PtBe (Cmcm), (111) face by GGA-PBE => surface energy σ 1.62 J m-2
TbCo2Ge2 (I4/mmm) by LDA => V/N 14.8 Å³ per atom [measured: volume 16.00 Å³/atom (diffraction)]
Mg-MOF-74 with Ni substituted at 2 of the six metal sites and Cl on the linker rings by PBE-D4 => E_b(PH3) 104 kJ/mol, E_b(CO2) 50.1 kJ/mol, theoretical density 1.27 g cm⁻³, maximum free sphere diameter D_f 7.9 angstrom
Al2In2PAs3 grown cation-first on AlGaAsSb that is strained by +1.2% by GGA-PBEsol => barrier layer strain (absolute value) 2.45 %
CaCu2S2 (P4_2/m) by r²SCAN => V/N 19.7 Å³ per atom
tristrontium silicate (P4/ncc) by r²SCAN => theoretical density 4.72 g cm⁻³, formation energy ΔE_cp relative to the most competing phases 6 meV atom⁻¹, cohesive energy per atom 5.91 eV/atom
Eu2(CN2)F2 (P-3m1) by r²SCAN => V/N 16.5 Å³ per atom
Cl–Si–Si(O)–Br dimer under +1% strain by GGA-PBE => destabilization energy from strain and crowding 1.00 eV per dimer, ionization energy (IE) 5.52 eV